Calculated properties

1. Si7Ge3Sn4 (Imm2), +0.5% uniaxial strain along [010]: PBEsol DOS near E_F (about ±0.4 eV) 0.107 states/eV per atom, strain-induced change in total energy 0.208 meV/atom, uniaxial stress σ (positive in tension) 0.465 GPa
2. tantalum tungsten molybdenum sulfide (TaW2MoS8) (Pmm2): rev-vdW-DF2 DOS near E_F (about ±0.4 eV) 0.276 states/eV per atom
3. Al3B5N8 (P3m1): r2SCAN+D3(BJ) DOS near E_F (about ±0.4 eV) 0.163 states/eV per atom
4. InSb (Pmmn): r2SCAN (remark: doubtful) DOS near E_F (about ±0.4 eV) 0.537 states/eV per atom
5. tin platinum telluride (Sn4PtTe10) (P-3m1): PBEsol DOS near E_F (about ±0.4 eV) 0.553 states/eV per atom
6. calcium copper osmium oxide (CaCu3Os4O12) (Im-3): SCAN DOS near E_F (about ±0.4 eV) 0.517 states/eV per atom, spin polarization P close to the Fermi level 8.17 %, largest local spin magnetic moment μ_spin 1.319 μB
7. Ni5Ge3 (C2/c), at 10 GPa: PW91 DOS near E_F (about ±0.4 eV) 0.539 states/eV per atom
8. VSi5C6 (P3m1), NM calculation: PBEsol DOS near E_F (about ±0.4 eV) 0.183 states/eV per atom, energy relative to the ferromagnetically initialized configuration 8.21 meV per V atom
9. intermetallic AlCu (P4/mmm): PBE DOS near E_F (about ±0.4 eV) 0.327 states/eV per atom, energy relative to the R-3m ordering -29.46 meV/atom
10. Mo6BaS8 Chevrel phase: PBEsol (remark: doubtful) DOS near E_F (about ±0.4 eV) 0.477 states/eV per atom
11. Os2B3C (Pmn2_1): PBE DOS near E_F (about ±0.4 eV) 0.375 states/eV per atom
12. intermetallic LaCo5 (Cccm): PBEsol DOS near E_F (about ±0.4 eV) 1.298 states/eV per atom, spin polarization P close to the Fermi level -64.75 %, largest local spin magnetic moment μ_spin 1.487 μB [experimental value: LaCo5 (P6/mmm): ordered moment = 1.76 μB (for Co, 293 K, time-of-flight neutron powder diffraction)]
13. NbSiC2 (P3m1): WC DOS near E_F (about ±0.4 eV) 0.245 states/eV per atom
14. NbSiO4 (P2): r2SCAN DOS near E_F (about ±0.4 eV) 0.304 states/eV per atom
15. tungsten molybdenum carbide (WMo5C6) (Amm2), [001] axis strained by -1.5%, remaining dimensions unchanged: PBEsol DOS near E_F (about ±0.4 eV) 0.208 states/eV per atom, strain-induced change in total energy 4.981 meV/atom, uniaxial stress σ (positive in tension) -10.46 GPa
16. tungsten antimonide (WSb2) (C2/m): rSCAN DOS near E_F (about ±0.4 eV) 0.415 states/eV per atom